DFT results

Within r²SCAN+rVV10, YSc3S6 (R-3) is found to have a formation energy of -2.2 eV/atom. Within r²SCAN+rVV10, Tl3CuBr6 (P21/c) is found to have a shear modulus of 10 GPa and a Young's modulus of 27 GPa. ThSc2 (R-3m) was studied in r2SCAN, where its formation energy equals 0.0 eV/atom. GeAsS (P-1) (temperature: 300) was studied in HSE06+D3, where its lattice thermal conductivity along c at 300 K by the Boltzmann equation in HSE06 equals 4.39 W/(m K). Within r²SCAN+rVV10, CsAg6Cl12 (R-3) is found to have a shear modulus of 8 GPa and a Young's modulus of 21 GPa. Within HSE06, L21 Fe2TiSi is found to have a calculated band gap of 1.9 eV. Experimentally, Fe2TiSi (full Heusler L2_1, Fm-3m) has a band gap of 0.4 eV (film, 300 K, optical absorption). Within G0W0@PBEsol, Co2Pd (Pnma) is found to have a lifetime of electrons at 2 eV by G0W0 from PBEsol of 2.8 fs, an inelastic mean free path of electrons at 2 eV by G0W0 from PBEsol of 2.9 nm, an inelastic mean free path of electrons at 5 eV by G0W0 from PBEsol of 1.5 nm, a lifetime of holes at 2 eV by G0W0 from PBEsol of 2.2 fs, an inelastic mean free path of holes at 2 eV by G0W0 from PBEsol of 0.4 nm and a ratio of majority to minority electrons' paths at 2 eV by G0W0 from PBEsol of 9.7. The (013) surface plane of Ti4Al (Imma) was studied in r2SCAN, where its surface energy equals 1.9 J/m2. chalcopyrite CaGeN2 was studied in r²SCANh, where its electronic permittivity equals 4.95, its lowest optical vibration at Γ equals 145 cm⁻¹ and its highest vibration at Γ, with the longitudinal shift equals 842 cm⁻¹. CuZn2AlS4 (I-42m) was studied in r²SCANh, of the electrons alone, at long wavelengths, where its birefringence equals 0.011 and its refractive index equals 2.319. Sr2Ca6Ir (Fm-3m) was studied in r2SCAN, where its formation energy equals -0.1 eV/atom. double perovskite Ba2MgMoO6 was studied in r²SCAN+rVV10, where its shear modulus equals 86 GPa and its Young's modulus equals 213 GPa. Within Boltzmann equation in r²SCAN+rVV10, BiIrSe (P213) is found to have a share of the lattice thermal conductivity that is tunnelling between modes at 300 K by the Boltzmann equation in r2SCAN of 0.51 %, a ratio of the best direction's lattice thermal conductivity to the worst's at 300 K by the Boltzmann equation in r2SCAN of 1.00, a lattice thermal conductivity in its worst direction at 300 K by the Boltzmann equation in r2SCAN of 13.93 W/(m K), a mean width of the phonons, as a share of their frequency, at 300 K by the Boltzmann equation in r2SCAN of 0.29 % and a mean lattice thermal conductivity in r2SCAN with dispersion forces at 300 K of 13.9 W/(m K). BaCuN (C2/c) was studied in r2SCAN, where its density equals 5.75 g/cm³, its energy above competing phases equals -38 meV/atom, its cohesive energy equals 4.06 eV/atom and its states at Fermi level equals 0.02 per eV per atom. The (100) surface plane of La3Mg7Sn4 (C2/m) was studied in r2SCAN, where its surface energy equals 0.9 J/m2. Within the Boltzmann equation for a metal (on r²SCAN's electron-phonon coupling, with PBEsol's spin-orbit correction), Mg3Ir2In2 (R-3m) is found to have a mean free path of electrons at 300 K in r2SCAN, with any correction for spin-orbit coupling of 7.6 nm, a phonon-limited resistivity at 300 K of 24.13 μΩ cm, a resistivity at 300 K of a square wire 8 nm wide in r2SCAN, with any correction for spin-orbit coupling of 30.8 μΩ cm, a Drude lifetime of the electrons at 300 K in r2SCAN, with any correction for spin-orbit coupling of 9.5 fs, a ratio of the highest to the lowest resistivity by direction in r2SCAN, with any correction for spin-orbit coupling of 4.55 and a phonon-limited resistivity at 300 K along the best direction in r2SCAN, with any correction for spin-orbit coupling of 17.85 μΩ cm.